Ba₂PdMoTe₄ in P1, no. 1 was studied in r²SCAN, where its mass per unit volume equals 5.94 g/cm^3, its E_compound − E_competing phases equals 63 meV per atom, its cohesion energy equals 4.03 eV per atom and its Fermi-level density of states equals 0.09 per eV per atom.

Mg₂GeS₄ in Pnma, no. 62 was studied in HSE06, where its calculated bandgap equals 3.49 eV.

Within r²SCAN, Ti4V7Al in P-3m1 is found to have a bulk modulus B of 125 GPa.

Within r²SCAN, yttrium oxide carbodiimide in P-3m1, no. 164 is found to have a calculated bandgap of 4.37 eV.

AgC₂Sb in P-1, no. 2 was studied in r2SCAN+rVV10, where its mass per unit volume equals 6.22 g/cm^3, its E_compound − E_competing phases equals 40 meV per atom, its cohesion energy equals 5.31 eV per atom and its Fermi-level density of states equals 0.11 per eV per atom.

FeThN2 in P4/mmm was studied in PBEsol+DMFT at 600 K, paramagnetic, where its equal-time local moment from DMFT equals 2.62 μ_B, its long-time local moment from DMFT equals 2.19 μ_B and its PM-state E_gap (DMFT) equals 0.0 eV.

Within r2SCAN+U+rVV10, LiCrSi₂O₆ pyroxene in C2/c, no. 15 is found to have a largest atomic magnetic moment of 2.39 μ_B, a saturation magnetization of 0.00 T and a ferromagnetic stabilization energy relative to the lowest competing magnetic order of -1 meV per magnetic atom. Experiment gives LiCrSi2O6 (monoclinic pyroxene, low-temperature, P21/c) an ordered moment of 2.06 μB (powder, for Cr, neutron diffraction).

HgGeSb₂ in I-42d, no. 122 was studied in r2SCAN+rVV10, where its mass per unit volume equals 6.92 g/cm^3, its cohesion energy equals 2.50 eV per atom and its Fermi-level density of states equals 0.023 per eV per atom.

Within r2SCAN+rVV10, YMgCuAs₂ in P3m1, no. 156 is found to have a calculated bandgap of 0.47 eV.

Within r²SCAN, Mn2GaPo in P4/nmm is found to have a volume per atom of 22.0 Å^3/atom.

Within r²SCAN, Hf₂GeO₂ in P2₁/m, no. 11 is found to have a ΔHf of -2.45 eV per atom.

WSb₂Se₅ in P1, no. 1 was studied in r2SCAN+rVV10, where its mass per unit volume equals 6.54 g/cm^3, its E_compound − E_competing phases equals 51 meV per atom and its cohesion energy equals 3.80 eV per atom.